GFN1-xTB (tight binding) gives TaMo3Se8 [P-6m2] (+0.8% biaxial strain in the (0001) plane) a volume of 20.1 Å³ per atom. HSE06@PBE predicts that rocksalt AgBr [Fm-3m] (at 3 GPa) has a calculated band gap of 1.94 eV. When AgBr (Fm-3m) at ambient pressure is measured, the band gap is 2.5 eV (powder, UV-vis diffuse reflectance). r2SCAN meta-GGA gives CaHgOS [P63mc] (+0.8% biaxial strain in the (0001) plane) a lattice constant a of 3.882 Å, a lattice constant c of 12.28 Å, a density of 5.984 g/cm³, a mean distance to the nearest neighbour of 2.311 Å, a shortest distance from S to its first shell of neighbours of 2.596 Å and a longest distance from S to its first shell of neighbours of 2.596 Å. DFT (PBE) gives potassium oxide (KO) [P-62m] a static permittivity of 7.3. HSE06 hybrid DFT gives Tl2Al2SSe3 [P3m1] (-0.8% uniaxial strain along [1-100]) a calculated smallest direct gap of 1.338 eV. DFT (PBEsol) predicts that a 2D sheet of GeBiSbTe4 (-1.5% uniaxial strain along a shortest lattice vector) (remark: doubtful) has an ionization potential of 4.54 eV. DFT (PBEsol) gives a 2D sheet of HfPtS2Te2 (+0.75% uniaxial strain along a shortest lattice vector) a work function of 4.65 eV. DFT-LDA gives Zr4AlSiC2 [Pm] (at 20 GPa) a density of states within about 0.2 eV of the Fermi level of 0.280 states/eV per atom. DFT (PBE) gives GeSi2O6 [C222] an energy of formation of -2.28 eV per atom. r2SCAN meta-GGA predicts that Sc3GaN4 [Pmmm] has a volume of 10.9 Å³ per atom. DFT (PBEsol) predicts that CdC2Se2 [Pc] has a volume of 16.9 Å³ per atom. mBJ predicts that SnSi2GeO8 [P-1] has a mean electron mass of 0.37 electron masses. DFT (PBEsol) gives intermetallic AuIn2 [C2/m] an energy of formation of -0.09 eV per atom. In experiments on AuIn2 (Fm-3m), the formation enthalpy is -18 kcal/mol (298.15 K). PBE0 gives GeSi3O8 [P2/m] (-3.6% uniaxial strain along [100]) a calculated smallest direct gap of 6.398 eV. LAK gives intermetallic Fe2Co3Pt3 [P4mm] (on the lattice of Fe2Co3Ni3) a net moment of 1.56 μB per atom. r2SCAN meta-GGA gives barium antimonide (BaSb2) [P21/m] (-1.5% biaxial strain in the (001) plane) a lattice constant a of 5.139 Å, a lattice constant b of 4.345 Å, a lattice constant c of 9.781 Å, a density of 5.883 g/cm³, a mean distance to the nearest neighbour of 3.116 Å and a shortest distance from Sb to its first shell of neighbours of 2.892 Å.